DFT results

Sc<sub>2</sub>AlN<sub>3</sub>(10-10) in P-3m1, #164, 10.8 Å film by DFT-PBE → nearest-neighbor distance averaged over all atoms 2.037 Å, distance between the top and bottom atomic planes of the slab 9.474 Å, shortest interatomic distance d<sub>min</sub> 1.892 Å
InGaSeTe, substitutional lead impurity at the gallium site in a sheet, 1 in 9 by DFT-HSE06 (remark: doubtful) → M<sub>tot</sub> per cell 1 μ_B
TaGe2 in P3212, neutral H interstitial, 27-atom cell by DFT-PBE → electronic DOS in a window of about ±0.4 eV centered on the Fermi energy 0.309 states/eV per atom
HfPt<sub>2</sub>Se<sub>6</sub> in C2/m, #12 by DFT-PBE (remark: doubtful: the gap is so narrow that the bands may be inverted) → m<sub>e</sub>* 0.31 m₀
Ga<sub>6</sub>As<sub>2</sub>SbP<sub>3</sub> in Cm, #8 by PBE+D3 → m<sub>e</sub>* 0.10 m₀
In2GaP3 in P3m1, (11-20) surface, 6.1 Å film by MACE-MPA-0+D3(BJ) (machine-learned potential) → specific surface energy 0.79 J m⁻²
Cd<sub>4</sub>Hg<sub>2</sub>SeS<sub>5</sub> in P3m1, #156 by PET-OMat-S (machine-learned potential) → atomic volume 27.0 Å^3/atom
Tl<sub>2</sub>SiF<sub>6</sub> in Fm-3m, #225, substitutional zinc impurity at the thallium site, 1 in 8 by DFT-PBEsol → M<sub>tot</sub> per cell 0.998 μ_B, max. atomic spin moment m<sub>s</sub> 0.407 μ_B
Hf3TiO8 in I-42m by DFT-PBEsol → mean electronic dielectric constant ε<sub>∞</sub> 5.468, polarization-averaged long-wavelength refractive index 2.338, birefringence n<sub>∥</sub> − n<sub>⊥</sub> relative to the optic axis -0.133
rock-salt SrTe(110), 9.4 Å film by PW91 → electron affinity (EA) 2.59 eV [expt.: SrTe (Fm-3m): electron affinity 2.4 eV (temperature dependence of conductivity and thermionic emission)]
2H-SiC in P6<sub>3</sub>mc, #186, substitutional antimony impurity at the silicon site, under -0.75% of biaxial strain in the (0001) plane, 5.56% Sb by DFT-PBEsol → calculated maximum bandgap in the neighbourhood of the Fermi energy 1.788 eV, calculated E<sub>LUMO</sub> − E<sub>HOMO</sub> 0.000 eV [expt.: undoped SiC (2H, P63mc): band gap 3.3 eV]
ordered Ga<sub>0.8</sub>Al<sub>0.2</sub>Sb(11-20) in R3m, #160, 4.3 Å film by DFT-PBEsol → nearest-neighbor distance averaged over all atoms 2.607 Å, distance between the top and bottom atomic planes of the slab 2.796 Å, shortest interatomic distance d<sub>min</sub> 2.600 Å
TaSiC<sub>2</sub> in P6<sub>3</sub>mc, #186 by DFT-PBEsol → formation energy 0.11 eV atom⁻¹
NbWS<sub>2</sub>Se<sub>2</sub> in P-6m2, #187, neutral tungsten-site vacancy, 24-atom cell, from the pure elements by MACE-MPA-0 (machine-learned potential) (remark: doubtful: it includes the strain energy of another functional's geometry) → formation energy E<sub>f</sub> 3.97 eV
rhombohedral LiNbO<sub>3</sub>(11-20) in R3c, #161, 10.4 Å film by DFT-PBEsol → calculated energy gap 3.11 eV [expt.: bulk LiNbO3 (R3c): optical gap 3.72 eV (single crystal, nominally pure, congruent composition (Li-deficient), optical transmission edge)]
MgGeN2 in P3m1, (11-20) surface, 6.5 Å film by PBE+D3 → electron affinity (EA) 4.08 eV